Computed values

Within r2SCAN+rVV10, a bromine substitutional on sulfur (BrS) in TaWS2Se2 in No. 187 (substituted fraction x = 1/8) is found to have a density of states within about 0.4 eV of the Fermi energy of 0.409 states/eV per atom.

Within WC, a mercury substitutional on aluminum (HgAl) (site 2 of 2) in D022 zirconium trialuminide (substituted fraction x = 1/27) is found to have a density of states within about 0.4 eV of the Fermi energy of 0.399 states/eV per atom.

Within WC, strontium gold silicide (SrAuSi3) in No. 107 ((001) biaxial strain ε∥ = +0.75%, ordered-cell indexing) is found to have a density of states within about 0.4 eV of the Fermi energy of 0.258 states/eV per atom.

A 2D sheet of Pb3SiC2 was studied in DFT-PBE, where its density of states within about 0.4 eV of the Fermi energy equals 0.310 states/eV per atom.

Within DFT-PBE, a neutral copper vacancy (VCu) in Ni2CuAl3 intermetallic in No. 65 (cell size N_atoms = 24) is found to have a density of states within about 0.4 eV of the Fermi energy of 0.322 states/eV per atom.

tetragonal tungsten monoboride was studied in DFT-PBEsol, where its density of states within about 0.4 eV of the Fermi energy equals 0.309 states/eV per atom.

A sulfur substitutional on phosphorus (SP) in sodium manganese phosphide (NaMnP) in No. 129 (12.5% S doping) was studied in DFT-PBE, where its density of states within about 0.4 eV of the Fermi energy equals 0.595 states/eV per atom, its degree of spin polarisation around EF equals -18.63 %, its total spin moment ms of the cell equals 11.18 Bohr magnetons and its maximum local spin moment equals 1.517 Bohr magnetons.

Within revPBE, a neutral Ti vacancy in TiNbH4 in R-3m (24-atom cell) is found to have a density of states within about 0.4 eV of the Fermi energy of 0.304 states/eV per atom.

Hf4CN3 in R-3m was studied in r2SCAN+rVV10, where its density of states within about 0.4 eV of the Fermi energy equals 0.230 states/eV per atom.

Within DFT-PBE, a manganese substitutional on copper (MnCu) (next to 4 Cu and 8 Ni) in Cu3Ni5 intermetallic in No. 139 (8.33% Mn doping) (remark: doubtful) is found to have a density of states within about 0.4 eV of the Fermi energy of 1.175 states/eV per atom and a degree of spin polarisation around EF of -37.08 %.

zinc tin arsenide in No. 160 was studied in DFT-r2SCAN, where its density of states within about 0.4 eV of the Fermi energy equals 0.059 states/eV per atom.

Within DFT-PBEsol, ScRu2 intermetallic in No. 194 is found to have a density of states within about 0.4 eV of the Fermi energy of 1.019 states/eV per atom.

Within DFT (LDA), an indium substitutional on vanadium (In_{V}) (next to 3 Se and 3 Te) in V2S2SeTe in No. 156 (25% In doping) is found to have a density of states within about 0.4 eV of the Fermi energy of 0.722 states/eV per atom, a degree of spin polarisation around EF of -5.89 %, a total spin moment ms of the cell of 1.365 Bohr magnetons and a maximum local spin moment of 0.581 Bohr magnetons.

Within optB88-vdW, cesium bismuth chloride (Cs4Bi3Cl3) in No. 8 (remark: doubtful) is found to have a density of states within about 0.4 eV of the Fermi energy of 0.554 states/eV per atom.

tantalum niobium germanide (TaNb2Ge6) in No. 21 was studied in DFT-PBE, where its density of states within about 0.4 eV of the Fermi energy equals 0.357 states/eV per atom and its excess enthalpy over a mechanical mixture of P6222 TaGe2 and P6222 NbGe2 equals -1.196 meV/atom.

Within GFN1-xTB (tight binding), Cl substituting for S (site 4 of 4) in TaMo3S8 in P-6m2 (1 in 24) is found to have a density of states within about 0.4 eV of the Fermi energy of 0.332 states/eV per atom.

A mercury substitutional on aluminum (HgAl) (site 1 of 4) in Ti2NbAl9 intermetallic in No. 12 (substituted fraction x = 1/18) was studied in optB88-vdW, where its density of states within about 0.4 eV of the Fermi energy equals 0.424 states/eV per atom.

A zirconium substitutional on tungsten (ZrW) (next to 1 Ge and 9 Si) in W3GeSi5 in No. 42 (substituted fraction x = 1/9) was studied in DFT-PBEsol, where its density of states within about 0.4 eV of the Fermi energy equals 0.215 states/eV per atom.

Ag4LiZn3 in Im-3m was studied in AM05, where its density of states within about 0.4 eV of the Fermi energy equals 0.282 states/eV per atom.

Within r2SCAN+rVV10, ordered Ge0.7Sn0.3 in No. 44 is found to have a density of states within about 0.4 eV of the Fermi energy of 0.042 states/eV per atom.

Within SCAN, a nitrogen substitutional on oxygen (NO) (6-fold site) in tetragonal SRO in No. 140 (16.7% N doping) is found to have a density of states within about 0.4 eV of the Fermi energy of 0.281 states/eV per atom, a degree of spin polarisation around EF of -69.16 %, a total spin moment ms of the cell of 0.977 Bohr magnetons and a maximum local spin moment of 0.347 Bohr magnetons.

Within DFT-PBEsol, an oxygen substitutional on nitrogen (ON) (next to 6 Hf) in Hf3ZrC2N2 in No. 25 (12.5% O doping) is found to have a density of states within about 0.4 eV of the Fermi energy of 0.231 states/eV per atom.

Within rev-vdW-DF2, a neutral native molybdenum interstitial (Mo_{i}) in TiMoS2Se2 in No. 156 (cell size N_atoms = 24) is found to have a density of states within about 0.4 eV of the Fermi energy of 0.399 states/eV per atom.

Within DFT-PBEsol, a tantalum substitutional on vanadium (Ta_{V}) (6-fold site) in vanadium boride (V3B2) in No. 127 (substituted fraction x = 1/18) is found to have a density of states within about 0.4 eV of the Fermi energy of 0.398 states/eV per atom.

Within DFT (LDA), Hf substituting for Ta in TaRe in Cmmm (1 in 16) is found to have a density of states within about 0.4 eV of the Fermi energy of 0.525 states/eV per atom.

Within DFT-r2SCAN, alpha-tin in No. 227 is found to have a density of states within about 0.4 eV of the Fermi energy of 0.055 states/eV per atom and a highest phonon frequency at q = 0 for the cell used in the calculation of 188.9 cm⁻¹.

Ti substituting for Ta in TaNi3 in Pmmn (1 in 8) was studied in DFT-PBE, where its density of states within about 0.4 eV of the Fermi energy equals 0.646 states/eV per atom.

An antimony substitutional on tin (SbSn) (site 2 of 2) in tin bismuth selenide (Sn4Bi2Se7) in No. 12 (25% Sb doping) was studied in DFT-PBE (remark: doubtful), where its density of states within about 0.4 eV of the Fermi energy equals 0.250 states/eV per atom.

Within DFT-PBE, Hg substituting for Li in LiAlPI in R3m (1 in 7) is found to have a density of states within about 0.4 eV of the Fermi energy of 0.202 states/eV per atom.

A tin substitutional on zirconium (SnZr) (next to 6 N) in HfZr2CN2 in No. 156 (substituted fraction x = 1/8) was studied in DFT-PBEsol, where its density of states within about 0.4 eV of the Fermi energy equals 0.296 states/eV per atom.

Within vdW-DF-cx, a neutral native germanium interstitial (Ge_{i}) in Pd2Ni2GeSi3 in No. 6 (cell size N_atoms = 32) is found to have a density of states within about 0.4 eV of the Fermi energy of 0.338 states/eV per atom.

YFe3 intermetallic in No. 166 was studied in DFT (LDA), where its density of states within about 0.4 eV of the Fermi energy equals 1.188 states/eV per atom, its degree of spin polarisation around EF equals -14.21 % and its maximum local spin moment equals 1.755 Bohr magnetons. As measured, it has an ordered moment of 1.77 μB (polycrystal, for Fe, 2 K, mean over Fe sites).